PrMgRh (Pnma): calculated and measured properties

Volume: calculated: r2SCAN+rVV10 21.87 Å³/atom; r2SCAN meta-GGA 22.08 Å³/atom | expt.: 21.75 Å³/atom (diffraction)